Computed values

## CaPbZr2O6 in P4mm
PBE results
CBM effective mass: 0.49 mₑ

## orthorhombic MnGeO4 in Cmmm, No. 65, biaxial ε∥ = +1%, (001) plane
PBE results
distance from Ge to its farthest first-shell neighbor: 1.975 Å
lattice strain perpendicular to the (001) planes: -0.575 %

## monoclinic ordered TiSi0.5Ge0.5 in C2/m, No. 12, +2% equibiaxial strain in (001), other strain components zero
r²SCAN results
lowest optical-branch frequency at the BZ center (negative for an imaginary mode): -35.60 cm^-1

## trigonal Cd2ZnSTe2 in P3m1, No. 156
MACE-MPA-0+D3(BJ) (machine-learned potential) results
bulk modulus K: 41 GPa

## tetragonal Cs2PbSnF6 in P4/mmm, No. 123
SevenNet-0 (machine-learned potential) results
lowest optical-branch frequency at the BZ center (negative for an imaginary mode): -183.3 cm^-1

## cubic EuCu in Pm-3m, No. 221
PBE results
unit-cell parameter a: 3.619 Å
density: 7.548 g/cc
mean NN distance: 3.134 Å

## Cd2SeTe in P-4m2
MACE-MPA-0 (machine-learned potential) results
mean atomic volume: 33 A^3/atom

## trigonal ordered InP0.5Sb0.5 in P3m1, No. 156, biaxial ε∥ = -1%, (0001) plane
LDA results
unit-cell parameter a: 4.287 Å
cell length c: 7.202 Å
density: 5.541 g/cc
mean NN distance: 2.591 Å
minimum first-shell coordination distance d_min of Sb: 2.718 Å
distance from Sb to its farthest first-shell neighbor: 2.793 Å

## FeB-type TiSi in Pnma, No. 62, pressure: 2 GPa
PET-OMat-S (machine-learned potential) results
mean atomic volume: 15 A^3/atom

## K3Ca2SbO6 in Fddd, +1.12% shear strain between [001] and [010]
PBEsol results
mean NN distance: 2.242 Å
minimum first-shell coordination distance d_min of K: 2.596 Å
distance from K to its farthest first-shell neighbor: 2.850 Å

## orthorhombic HfSnGe2O8 in Cmm2, No. 35, biaxial ε∥ = +1.5%, (001) plane
HSE06@PBE results
computed band gap Eg: 3.4 eV

## rhombohedral SnC in R3m, No. 160
r²SCAN results
mean atomic volume: 16 A^3/atom

## VFe in Pm-3m
PET-OMat-S (machine-learned potential) results
Hill-averaged shear modulus GH: 54.61 GPa
Young's modulus (Voigt–Reuss–Hill average): 150.6 GPa
elastic constant C11: 252.7 GPa
elastic constant C12: 184.2 GPa
elastic constant C44: 74.68 GPa
Hill-averaged Poisson ratio: 0.379
lab value: shear modulus = 65.6 GPa (ultrasonic pulse-echo)

## monoclinic ZrMo2O8 in C2/c, No. 15, biaxial ε∥ = -3%, (010) plane
PET-OMat-S (machine-learned potential) results
mean atomic volume: 13 A^3/atom
lab value: unstrained ZrMo2O8 (C2/c): volume = 13.00 Å³/atom (diffraction)

## stannite Cu2HgGeS4 in I-42m, -2% biaxial strain in the (001) plane
r²SCAN results
mean atomic volume: 20 A^3/atom
lab value: unstrained Cu2HgGeS4 (I-42m): volume = 19.84 Å³/atom (diffraction)

## tetragonal HfSiO4 in I41/amd, No. 141
r2SCAN+rVV10 results
computed band gap Eg: 6.0 eV
lab value: HfSiO4 (amorphous): band gap = 6.0 eV

## monoclinic TiPtNi2Si4 in Pm, No. 6
PBEsol results
mean atomic volume: 14 A^3/atom

## trigonal ordered Cd0.25Zn0.75S in P3m1, No. 156
PBE results
unit-cell parameter a: 3.927 Å
cell length c: 12.95 Å
density: 4.193 g/cc
mean NN distance: 2.379 Å

## tetragonal TiVO4 in I-4m2, No. 119, Imm2 before geometry optimization
SCAN results
D(E) averaged from about 0.2 eV below to about 0.2 eV above EF: 0.504 states/eV per atom
spin polarisation of the electronic states near the Fermi level: 99.92 %
largest on-site spin moment: 1.030 μ_B

## orthorhombic WTiO4 in Pmmm, No. 47
r²SCAN results
mean atomic volume: 11 A^3/atom

## Nb2CAl MAX phase
SevenNet-0 (machine-learned potential) results
remark: without LO-TO splitting
highest optical phonon frequency at Γ: 615 cm^-1

## CaFeSi2O6 hedenbergite, [001] axis strained uniaxially by -0.75%
PBEsol results
largest on-site spin moment: 3.587 μ_B
strain energy per atom: 0.382 meV per atom
longitudinal stress in uniaxial tension (+) or compression (−): -1.233 GPa

## orthorhombic Ti2TaCo6Pt3 in Pmm2, No. 25
LDA results
mean atomic volume: 12 A^3/atom

## rhombohedral PbMgS2 in R3m, No. 160
LDA results
unit-cell parameter a: 4.028 Å
cell length c: 22.98 Å
density: 4.561 g/cc
mean NN distance: 2.513 Å
minimum first-shell coordination distance d_min of Pb: 2.719 Å
distance from Pb to its farthest first-shell neighbor: 2.719 Å

## NiAs-type NiBi, [0001] axis strained uniaxially by -1%
r²SCAN results
computed band gap Eg: 0.0 eV
lab value: unstrained NiBi (B8_1, P63/mmc): band gap = 0 eV (a metal, no gap)

## trigonal ordered Sn0.25Ge0.75 in P3m1, No. 156, sheared by +4.5% between the [1-100] and [11-20] axes
LDA results
remark: without LO-TO splitting
highest optical phonon frequency at Γ: 281 cm^-1

## orthorhombic ordered Cd0.5Zn0.5H2 in Cmmm, No. 65
PBE results
mean atomic volume: 10 A^3/atom

## tetragonal BaSrNb2O6 in P4/mmm, No. 123, pressure: 3 GPa
PBE results
D(E) averaged from about 0.2 eV below to about 0.2 eV above EF: 0.252 states/eV per atom

## monoclinic ordered Sn1.5Si1.5N4 in Pm, No. 6
r²SCAN results
minimum first-shell coordination distance d_min of N: 1.714 Å
distance from N to its farthest first-shell neighbor: 2.016 Å

## TiSSe, 2D sheet
GFN1-xTB (tight binding) results
remark: doubtful: the gap is so narrow that the bands may be crossed or inverted
computed band gap Eg: 0.1 eV

## hexagonal HfMn2 in P63/mmc, No. 194, +2% equibiaxial strain in (11-20), other strain components zero
LAK results
D(E) averaged from about 0.4 eV below to about 0.4 eV above EF: 1.131 states/eV per atom

## hexagonal VNb2CN2 in P-6m2, No. 187
SCAN results
D(E) averaged from about 0.2 eV below to about 0.2 eV above EF: 0.400 states/eV per atom